Computed values

With DFT-r2SCAN, we obtain for hexagonal Ga1 Pt1 [P6/mmm, #191] a heat of formation of -0.60 eV atom⁻¹. Measurements on Ga1 Pt1 (P213) find a formation enthalpy of -114.6 kJ/mol, or -0.5939 eV/atom (298 K, direct synthesis calorimetry).
With DFT-HSE06, we obtain for cubic In1 Ru2 V1 [Fm-3m, #225] a theoretical Eg^dir of 0.89 eV.
Calculations on hexagonal B4 Be3 Li1 N1 [P-6m2, #187] with DFT-r2SCAN yield a bulk modulus of 148 GPa.
With r2SCAN, for the best-conducting or the mean polarisation, we obtain for Zn2Al7Zr21N33 [Cm] (wavelength: 555, thickness: 200) (remark: above a zero of ε1 at 1.83 eV that is too damped to count) a lowest plasmon excitation energy (polarization-averaged or polarized along the best-conducting direction) of 15.72 eV.
With strained cells' levels (r2SCAN, without spin-orbit coupling), we obtain for SnAs2 [Pbam] (temperature: 900, bands: hse06, carriers: holes, doping: 19) a deformation potential E_def of the valence band of 1.8 eV.
With DFT-r2SCAN, we obtain for trigonal F12 Ga4 H4 N1 [P3m1, #156] (wavelength: 633, thickness: 10) a redness (a*) of 48, a yellowness (b*) of 61, a CIELAB chroma of 77, a flat-surface absorptance averaged over the solar spectrum of 53 %, a daylight transmittance at a film thickness of 10 nm of 98 % and a hyperbolic bandwidth of 0.00 eV.
Calculations on tetragonal Ni2 Sn2 Th1 [P4/nmm, #129] with r2SCAN+rVV10 yield a current spin polarization P (majority minus minority) of 0.00 %, an rms group velocity of electrons at the Fermi energy of 5.52 10⁵ m/s, an ωp,min over all directions of 3.76 eV, a product of bulk resistivity and electron mean free path of 15.8 10⁻¹⁶ Ω m², a resistivity–mean free path product along the most favorable axis of 13.8 10⁻¹⁶ Ω m² and a product of bulk resistivity and mean free path along the least favourable axis of 22.1 10⁻¹⁶ Ω m².
With DFT-r2SCAN, we obtain for cubic Pd6 Y1 Zr1 (100) [Fm-3m, #225] a surface formation energy of 1.89 J m-2.